Calculated properties

We ran DFT (r2SCAN) on Pd2AuIn2 (space group P3m1) and found that its electronic DOS in a window of about ±0.2 eV centered on the Fermi energy is 0.375 states/eV per atom, its direction-averaged Drude plasma frequency is 6.537 eV, its intraband plasma frequency ω<sub>p</sub> (E ∥ ab) is 7.188 eV, its unscreened plasma frequency along c is 4.988 eV, its directionally averaged resistivity–mean free path product is 11.17 10⁻¹⁶ Ω m² and its (ρλ)_ab is 9.560 10⁻¹⁶ Ω m².
When ordered Hf<sub>0.5</sub>Ti<sub>0.5</sub>GeC<sub>2</sub> (space group P3m1, no. 156) (same cell size and shape as HfTiSi<sub>2</sub>C<sub>4</sub>) is calculated with DD-PBE0, the calculated minimum direct band gap is 1.685 eV.
We ran DFT (PBEsol) on MoV<sub>2</sub>TiSe<sub>6</sub> (space group R3, no. 146) (remark: doubtful) and found that its enthalpy of formation is -0.7 eV per atom.
When Sr3Ca3CoCu2Al3 (space group Cm) is calculated with DFT (r2SCAN), the electronic DOS in a window of about ±0.4 eV centered on the Fermi energy is 0.839 states/eV per atom, the maximum zone-centre vibrational frequency of the computational cell is 303.8 1/cm and the ΔE<sub>mix</sub> vs. R3m SrCaCuAl and R3m SrCaCoAl is -0.353 meV atom⁻¹.
We ran DFT (r2SCAN) on Zr<sub>2</sub>HfS<sub>5</sub>Se (space group P3m1, no. 156) and found that its harmonic average of the effective mass of holes over crystal directions is 0.339 m_e.
When Sb4Se4BrCl3 (space group P3m1) is calculated with HSE06+D3, the volume per atom is 29 Å3/atom.
When Al<sub>4</sub>Ga<sub>2</sub>N<sub>5</sub>P (space group P3m1, no. 156) (biaxially strained by +2.25% in the (11-20) plane, cell otherwise fixed) is calculated with DFT (r2SCAN), the electronic DOS in a window of about ±0.4 eV centered on the Fermi energy is 0.044 states/eV per atom, the total energy per atom referenced to zero strain is 15.18 meV atom⁻¹ and the mean biaxial stress (tension positive) is 8.593 GPa.
When InGa2Sn (space group P4/mmm) is calculated with DFT (r2SCAN) (remark: without LO-TO splitting), the top zone-centre optical mode is 125 1/cm.
When GaPdSc (space group P-6m2, no. 187) is calculated with DFT (r2SCAN) (remark: without LO-TO splitting), the top zone-centre optical mode is 230 1/cm.
When InPdZrLi (space group F-43m, no. 216) (same cell size and shape as LiTiPdIn) is calculated with DFT (r2SCAN), the calculated minimum direct band gap is 1.435 eV.
When AlCoRu (space group Cmcm, no. 63) is calculated with DFT (PBEsol), the volume per atom is 13 Å3/atom.
Experimentally, Si2N2O (Cmc21) has a formation enthalpy of -888 kJ/mol (powder, 298.15 K, Knudsen-cell mass spectrometry). When sinoite (disilicon dinitride oxide) is calculated with SevenNet-0 (machine-learned potential), the enthalpy of formation is -1.7 eV per atom.
We ran DFT (r2SCAN) on ordered Ba<sub>0.2</sub>Ca<sub>0.8</sub>O (space group C2/m, no. 12) and found that its calculated minimum direct band gap is 3.710 eV.
When ordered AgGaTe<sub>0.5</sub>S<sub>1.5</sub> (space group C2, no. 5) is calculated with hybrid DFT (HSE06), the volume per atom is 24 Å3/atom.
When Zr2PtPdSi2 (space group P-6m2) is calculated with DFT (r2SCAN) (remark: doubtful: it relaxed to a cell whose proportions differ from the given one's by over 8%), the lowest zone-center optical phonon frequency (negative if imaginary) is -151.0 1/cm.
When LaBrClI (space group Pm, no. 6) is calculated with SevenNet-l3i5 (machine-learned potential), the volume per atom is 33 Å3/atom.